Simulation summary

| crystal | symmetry | theory | remark | result | measured |
|---|---|---|---|---|---|
| SrCu3Mn4O12 | Im-3, #204 | r²SCAN+U | the magnetic order is undecided | largest atomic moment 2.62 μB; magnetisation 0.55 T; size of the spin polarisation at Fermi level 9 %; lead of parallel spins over the best other order -51 meV per magnetic atom | - |
| GaCrTeO6 | P42nm, #102 | r²SCAN+U | - | largest atomic moment 2.43 μB; magnetisation 0.00 T; lead of parallel spins over the best other order -2 meV per magnetic atom | - |
| Ho2Co2GeC | Immm | r²SCAN | 4f moments left out | largest atomic moment 0.75 μB; magnetisation 0.00 T; size of the spin polarisation at Fermi level 0.00 %; lead of parallel spins over the best other order -14 meV per magnetic atom | - |
| Ni2PtGa | P4/mmm, #123 | r²SCAN | - | largest atomic moment 0.51 μB; magnetisation 0.22 T; size of the spin polarisation at Fermi level 55 %; lead of parallel spins over the best other order 37 meV per magnetic atom | - |
| Ca3MgFe2(CO3)6 | P-3, #147 | r²SCAN | - | largest atomic moment 3.43 μB; magnetisation 0.00 T | - |
| iron diantimonide (FeSb2) | Pnnm, #58 | r²SCAN | - | largest atomic moment 2.03 μB; magnetisation 0.00 T; size of the spin polarisation at Fermi level 0.00 % | - |
| Zr2Ni17 | R-3m, #166 | r²SCAN | - | largest atomic moment 0.60 μB; magnetisation 0.38 T; size of the spin polarisation at Fermi level 63 %; lead of parallel spins over the best other order 24 meV per magnetic atom | - |
| CaZrMn4Si4 | P4/mmm, #123 | r²SCAN | - | largest atomic moment 2.39 μB; magnetisation 0.00 T; size of the spin polarisation at Fermi level 0.00 %; lead of parallel spins over the best other order -20 meV per magnetic atom | - |
| o-ytterbium manganite | - | r²SCAN+U | the magnetic order is undecided | largest atomic moment 3.30 μB; magnetisation 0.64 T; size of the spin polarisation at Fermi level 100 %; lead of parallel spins over the best other order -10 meV per magnetic atom | YbMnO3 (hexagonal manganite, P63cm): ordered moment = 3.32 μB (single crystal, for Mn, 30 K, single-crystal neutron diffraction) |
| Fe13Ga3 | Pm-3m, #221 | r²SCAN | - | largest atomic moment 2.79 μB; magnetisation 2.01 T; size of the spin polarisation at Fermi level 48 %; lead of parallel spins over the best other order 111 meV per magnetic atom | - |
| Ba2LaFe3O9 | P-3m1, #164 | r²SCAN | - | largest atomic moment 3.60 μB; magnetisation 0.00 T; lead of parallel spins over the best other order -63 meV per magnetic atom | - |
| ZrFe4Al8 | I4/mmm, #139 | r²SCAN | - | largest atomic moment 1.88 μB; magnetisation 0.404 T; size of the spin polarisation at Fermi level 9 %; lead of parallel spins over the best other order 14 meV per magnetic atom | - |
| Zr3Co2Zn | P4/mmm, #123 | r²SCAN | - | largest atomic moment 1.56 μB; magnetisation 0.00 T; size of the spin polarisation at Fermi level 0.00 %; lead of parallel spins over the best other order -9 meV per magnetic atom | - |
| Ho2Fe3Al | R-3m, #166 | r²SCAN | 4f moments left out | largest atomic moment 2.52 μB; magnetisation 0.00 T; size of the spin polarisation at Fermi level 0.00 %; lead of parallel spins over the best other order -91 meV per magnetic atom | - |
| Mn24Al5 | I-43m | r²SCAN | - | largest atomic moment 3.40 μB; magnetisation 0.00 T; size of the spin polarisation at Fermi level 0.00 % | - |
| SrPbMnS4 | Fdd2 | r²SCAN+rVV10 | - | largest atomic moment 4.12 μB; magnetisation 0.00 T; lead of parallel spins over the best other order -21 meV per magnetic atom | - |